When the Pd2Mn (100) surface (Cmmm) is calculated with DFT-r2SCAN, the work function is 4.5 eV. We ran DFT-r2SCAN on Sc4Te2Se (R-3m) and found that its elongation of the equilibrium shape is 1.18, its flatness of the equilibrium shape is 1, its mean surface energy of the equilibrium shape is 0.362 J/m², its formation energy of a 5 nm particle is -1.101 eV per atom and its sphericity of the equilibrium shape is 0.80. We ran r²SCAN+rVV10 on SnCdCu2Se2S2 (C2) and found that its density is 5.36 g/cm³, its energy above competing phases is 19 meV/atom and its cohesive energy is 3.54 eV/atom. When V3KO7 (Pmmn) is calculated with r²SCAN+U, the bulk modulus is 33 GPa. We ran DFT-r2SCAN on Rh4Fe3Ge (P4/mmm) and found that its energy of the cheapest swap of two unlike atoms is 0.05 eV. We ran an optimally tuned hybrid on CaB2C6 (Fmm2) and found that its calculated band gap is 1.0 eV. When CuPt-ordered Ga0.5Al0.5As is calculated with DD-r²SCANH with spin-orbit coupling, the calculated band gap is 1.7 eV. We ran r²SCAN+rVV10 on the PdCu2Te6 (10-2) surface (P2_1/c) and found that its surface energy is 0.4 J/m². We ran HSE06 (on a learned potential's structures, which DFT didn't relax again where its forces were small, with any size correction from that potential's own relaxations, and in HSE06's lattice) on double perovskite CuSr2TeO6 and found that its migration barrier for O by vacancies along the easiest path, by HSE06 is 1.55 eV. We ran DFT-HSE06 on ScO2 (C2/m) and found that its calculated least direct gap is 5.40 eV, its density is 4.06 g/cm³ and its energy above competing phases is 106 meV/atom. We ran DFT-r2SCAN on LiLa2RuO6 (P21/c) and found that its calculated least direct gap is 1.28 eV. When Mn3B (Cmcm) is calculated with DFT-r2SCAN, the formation energy is -0.2 eV per atom. When TiPbO4 (I4_1md) is calculated with DFT-HSE06, the calculated band gap is 2.5 eV. When CaLa7Ta8O8N16 (P1) is calculated with DFT-HSE06, the volume is 13 Å³ per atom. We ran DFT-HSE06 on BiDy3O3 (C2/m) (remark: 4f levels left out) and found that its calculated least direct gap is 1.07 eV and its calculated band gap with spin-orbit coupling is 0.64 eV. When Cd7Be8SnO16 (I-4) is calculated with r²SCANh, the calculated band gap is 1.2 eV. We ran r²SCAN+rVV10 on Bi2RuSc6 (P-62m) and found that its bulk modulus is 77 GPa. We ran DFT-r2SCAN on CdSr3O (P4/mmm) and found that its volume is 28 Å³ per atom. We ran DFT-r2SCAN on Ga2Co3La (P6/mmm) and found that its spin polarisation of the current, negative for the minority spin is 0.00 %, its lowest plasma frequency of any direction is 1.71 eV, its highest plasma frequency of any direction is 2.33 eV, its resistivity times mean free path is 26.3 10⁻¹⁶ Ω m², its resistivity times mean free path, along the best axis is 17.5 10⁻¹⁶ Ω m² and its resistivity times mean free path, along the worst axis is 35.1 10⁻¹⁶ Ω m². We ran r²SCAN+rVV10 on K2B2S7 (C2/c) and found that its formation energy is -0.8 eV per atom. We ran HSE06+D3 on La2S3 (Pnma) and found that its magnetic moment is 0.0 μB per atom. We ran DFT-r2SCAN on Mg6AgGa3 (P21/m) and found that its density is 4.03 g/cm³, its energy above competing phases is 46 meV/atom, its cohesive energy is 2.29 eV/atom and its states at Fermi level is 0.33 per eV per atom. We ran DFT-PBEsol on the (312) surface of Ti6AlSb (Pm-3) and found that its surface energy is 2.0 J/m². When Tb3Pt2Si3 (Cmcm) is calculated with DFT-r2SCAN, the bulk modulus is 112 GPa. When the (100) surface of Tl24MgZn7Cl40 (I-4m2) is calculated with DFT-r2SCAN, the surface energy is 0.2 J/m². When InBiS2 (P2_1/m) is calculated with DFT-HSE06, the magnetic moment is 0.0 μB per atom. When ZnHo2S4 (Pnma) is calculated with DFT-HSE06 (remark: 4f levels left out), the calculated band gap is 3.3 eV. As measured, AlPO4 (P3121) has a volume of 12.86 Å³/atom (diffraction). When AlPO4 (P21) is calculated with r²SCAN+rVV10, the volume is 15 Å³ per atom. When the NiTa4B (201) surface (P4/nbm) (no spin) is calculated with DFT-r2SCAN, the surface energy is 3.0 J/m². When the (321) surface of Tc5Si3 (I4/mcm) is calculated with DFT-r2SCAN, the work function is 4.6 eV. We ran r²SCAN+rVV10 on the VAgRb2Se4 (013) surface (Fddd) and found that its surface energy is 0.3 J/m². When TlSbP2O8 (P-3) is calculated with DFT-r2SCAN, the electronic permittivity by r2SCAN is 3.08.